Simulation summary

IrAg2Zn5 [C2/m, #12], neutral Zn-on-Ag antisite defect (Zn_Ag), 32-site supercell, all Δμ = 0 relative to the elemental phases
functional: PBEsol
formation energy: 0.09 eV

Hf3MoRu2(110) surface [P4/mmm, #123], t_film = 11.4 Å
functional: optB88-vdW
remark: doubtful: it includes the strain energy of another functional's geometry
surface formation energy: 2.54 J/m²

Mn2Pt10AsP [I4/mmm, #139]
functional: LDA
E_MCA (positive: easy axis, negative: easy plane): -0.226 meV per atom
magnetocrystalline anisotropy energy density (positive for an easy axis): -2.440 MJ/m³
orbital part of the moment on the most strongly magnetic element: 0.037 μ_B
energy relative to the composition-weighted average of MnPt5P and MnPt5As in their P4/mmm forms: 7.434 meV per atom
polycrystalline Poisson's ratio ν (Hill average): 0.347
longitudinal wave velocity of the polycrystalline aggregate: 4.581 km s⁻¹

Hf2SnSe6, neutral Se-on-Sn antisite defect (Se_Sn) in a sheet, 36 atoms/cell
functional: HSE06
CBM depth below vacuum: 5.25 eV

La8Al2Ge(001) surface [C2/m, #12], t_film = 20.1 Å
functional: HSE06
remark: doubtful: it includes the strain energy of another functional's geometry
surface formation energy: 0.84 J/m²

Zr2PdZn2(101) surface [P4/mbm, #127], t_film = 10.0 Å
functional: PBEsol
work function Φ: 3.68 eV

Tl4ZrTe4 [C2/m, #12], neutral vacant Te site (Va_Te) (next to 4 Tl and 2 Zr), 27-site supercell, all Δμ = 0 relative to the elemental phases
functional: OFR2
remark: doubtful: it includes the strain energy of another functional's geometry
formation energy: 2.21 eV

Nb4AlB [P4/mcc, #124], neutral N in an interstitial position (N_i), 24 atoms/cell
functional: HSE06
N(E) within ~0.4 eV of EF: 0.382 states/eV per atom

ScCuO2 [Cmcm, #63]
functional: SevenNet-0 (machine-learned potential)
volume per atom: 13.0 Å³/atom
lab value: ScCuO2 (P63/mmc): volume 12.77 Å³/atom (50 K, diffraction)

Ba2SrCaS4 [P2/m, #10], P dopant on a S site (P_S) (next to 3 Ba, 1 Ca and 2 Sr), substitution level 1/16
functional: PBEsol+D3
net spin magnetic moment per cell: 1 μ_B
maximum atom-resolved spin moment: 0.600 μ_B

PdSn6Bi2 [P31m], Cd substituting for Bi, 1 in 6
functional: r2SCAN-L
remark: doubtful: it includes the strain energy of another functional's geometry
energy of substitution: -0.10 eV

TaSe2H [R3m, #160]
functional: rev-vdW-DF2
volume per atom: 16.9 Å³/atom

La4GeP2 [Cmcm]
functional: PBEsol
θD^el: 228.8 K

Y4SnSbSe2 [P2/m, #10]
functional: PET-OMat-S (machine-learned potential)
volume per atom: 27.2 Å³/atom

BaSr3Pd(100) surface [I4mm, #107], t_film = 6.0 Å
functional: PBEsol
surface formation energy: 0.40 J/m²

VWGeSi3 [Amm2, #38], Hf dopant on a W site (Hf_W), substitution level 1/6
functional: PET-OMat-S (machine-learned potential)
energy of substitution: 0.27 eV

In3S4 [I41/amd], Ga substituting for In (6-fold site), 1 in 12
functional: HSE06
energy of substitution: 0.07 eV

Ga3AlSe4 [P63mc], neutral Se vacancy (site 2 of 4), 48-atom cell, from the pure elements
functional: rVV10
formation energy: 3.33 eV

Cu2Al3 [P-3m1, #164], Fe dopant on a Cu site (Fe_Cu), substitution level 1/12
functional: LAK
N(E) within ~0.4 eV of EF: 0.243 states/eV per atom

BeZnGe2As4 [C2, #5]
functional: r2SCAN
mean separation ⟨d⟩ between germanium and its 4 closest neighbors: 2.440 Å

Y4SbAsSe2 [P2/m, #10], Ge dopant on a Sb site (Ge_Sb), substitution level 1/4
functional: HSE06
energy of substitution: 0.01 eV

CrPt9Cu2 [P4/mmm, #123], neutral vacant Cu site (Va_Cu), 48 atoms/cell
functional: PBEsol
N(E) within ~0.4 eV of EF: 1.029 states/eV per atom
electron spin polarization in an energy window around EF: 16.67 %
net spin magnetic moment per cell: 10.32 μ_B
maximum atom-resolved spin moment: 2.442 μ_B

AsSeCl [P63mc], sheet, 5 layers
functional: LDA
remark: doubtful
work function Φ: 6.77 eV

KB3H8 [P21/m]
functional: HSE06
computed largest spacing between adjacent energy levels near the Fermi level: 7.426 eV
computed E_gap (HOMO-LUMO): 7.426 eV